DFT results

Crystal, Space group, System, Method, Result, expt.
B2O3, "P2_12_12_1, no. 19", -, HSE06+D3, average volume per atom 11 Å³ per atom, B2O3 (P3121): volume = 9.05 Å³/atom (diffraction)
Ti2TaWN4, "P-6m2, no. 187", -, r²SCAN, mass density 10.62 g/cm³; cohesive energy (E_coh) 6.86 eV atom⁻¹; electronic DOS g(EF) 0.345 per eV per atom, -
SnGe2O6, "C2/c, no. 15", -, r²SCAN, modulus of elasticity in shear 50 GPa; Young's modulus (Y) 124 GPa, -
Co2NiGaGe2, "Cmmm, no. 65", -, GGA-PBEsol, modulus of elasticity in shear 98 GPa; Young's modulus (Y) 246 GPa, -
WAs2Te2, "P3m1, no. 156", "wavelength: 630, thickness: 500, diameter: 5, bias: 0, gap: HSE06, bands: semilocal", "HSE06, with r2SCAN's spin-orbit correction", calculated energy gap of the photodiode's absorbing layer 0.98 eV, -
NbVTe2Cl6O2F8, "Pm, no. 6", -, r²SCAN, modulus of elasticity in shear 8 GPa; Young's modulus (Y) 22 GPa, -
Mg5Mo4Re2O24, "P-1, no. 2", -, r²SCAN, modulus of elasticity in shear 11 GPa; Young's modulus (Y) 26 GPa, -
Sr3MoO6, "P2_1/c, no. 14", -, r²SCAN, modulus of elasticity in shear 52 GPa; Young's modulus (Y) 136 GPa, -
Cd5Si2As6, "P2_12_12_1, no. 19", -, HSE, calculated band-gap energy 0.6 eV, -
Zn2Pt2SnO8, Cmc21, -, r²SCAN, E_form -1.2 eV atom⁻¹, -
NaBa3O2, "Pmmn, no. 59", "wavelength: 633, thickness: 10", "r2SCAN, from the optical spectrum", plasma frequency of the Drude term 2.11 eV, -
TlPb6BiNiSi6O21, "R32, no. 155", -, r²SCAN, modulus of elasticity in shear 32 GPa; Young's modulus (Y) 79 GPa, -
VMnRuOs, F-43m, -, r²SCAN, mass density 12.16 g/cm³; energy relative to competing phases -8 meV per atom; electronic DOS g(EF) 0.57 per eV per atom, -
(311) WMo2Tc surface, "Fm-3m, no. 225", -, r²SCAN, surface formation energy 3.2 J/m^2, -
β-PtI2, -, -, HSE, calculated minimum direct band gap 2.19 eV, -
TaW2, "P-3m1, no. 164", -, r²SCAN, E_form -0.1 eV atom⁻¹, -